## cubic perovskite caesium calcium fluoride (Pm-3m), biaxially strained by -2% in the (001) plane
PBEsol results
E(ε) − E(0): 6.159 meV/atom
average in-plane stress (tensile positive): -2.759 GPa

## cubic GdRh3B (Pm-3m), +3% shear deformation between [110] and [001]
LDA results
average DOS within approximately ±0.2 eV of the Fermi level: 0.672 states/eV per atom
spin polarization near the Fermi level: -0.36 %
largest atomic spin magnetic moment: 7.083 μB

## TaNbVN3 (P-6)
PBEsol results
remark: doubtful: the k-mesh, or the interpolation on it, may be too coarse
average DOS within approximately ±0.2 eV of the Fermi level: 0.223 states/eV per atom

## orthorhombic GaAl2Sb3 (Imm2)
PBEsol results
remark: without LO-TO splitting
highest Γ-point phonon frequency: 313 1/cm

## trigonal Ge2V2Te5 (P-3m1)
HSE06 results
largest atomic spin magnetic moment: 2.125 μB

## cubic AlIn3P4 (P-43m)
GW (G₀W₀@PBE) results
calculated energy band gap: 1.85 eV
experimental value: AlIn3P4 (alloy, P63mc): band gap 2.05 eV (nanostructure, 300 K, cathodoluminescence)

## trigonal GeSi2C3 (P3m1)
PET-OMAD-S+D3(BJ) (machine-learned potential) results
volume: 10.7 Å3/atom

## KGaHg2 (F-43m)
WC results
volume: 24.7 Å3/atom

## GeHfO3 (Pm-3m), on the lattice of GeTiO3
r2SCAN results
calculated energy band gap: 2.18 eV

## ScAlTe2H2 (Pmm2), at 8 GPa
PBE results
remark: doubtful: it relaxed to a cell whose proportions differ from the given one's by over 8%
volume: 15.9 Å3/atom

## monoclinic Ti2CuAl3 (Cm), biaxially strained by -1.5% in the (010) plane
r2SCAN results
cell parameter a: 8.904 Å
cell parameter along the b axis: 3.882 Å
cell length c: 5.513 Å
ρ: 4.476 g/cm^3
mean nearest-neighbour (NN) spacing: 2.680 Å
shortest Ti nearest-neighbour distance: 2.685 Å

## Ta3V3B8 (Cm), -2.4% biaxial strain in the (001) plane
r2SCAN results
cell parameter a: 13.68 Å
cell parameter along the b axis: 2.982 Å
cell length c: 6.443 Å
ρ: 10.13 g/cm^3
mean nearest-neighbour (NN) spacing: 1.979 Å
shortest Ta nearest-neighbour distance: 2.287 Å

## LiFeSe2O8 (C2/m)
PBE+U results
largest atomic spin magnetic moment: 4.330 μB

## trigonal Ge2SbGaTe5 (P3m1), biaxially strained by -1.5% in the (0001) plane
rev-vdW-DF2 results
cell parameter a: 4.137 Å
cell length c: 16.97 Å
ρ: 6.437 g/cm^3
mean nearest-neighbour (NN) spacing: 2.910 Å
shortest Te nearest-neighbour distance: 2.765 Å
d_max from Te to its first coordination shell: 3.168 Å

## hexagonal TcNBr (P-6m2)
LDA results
average DOS within approximately ±0.2 eV of the Fermi level: 0.600 states/eV per atom

## ZrCuInBi (P4/nmm), +2% biaxial strain in the (001) plane, other dimensions held
PBE results
remark: doubtful
average in-plane stress (tensile positive): 3.652 GPa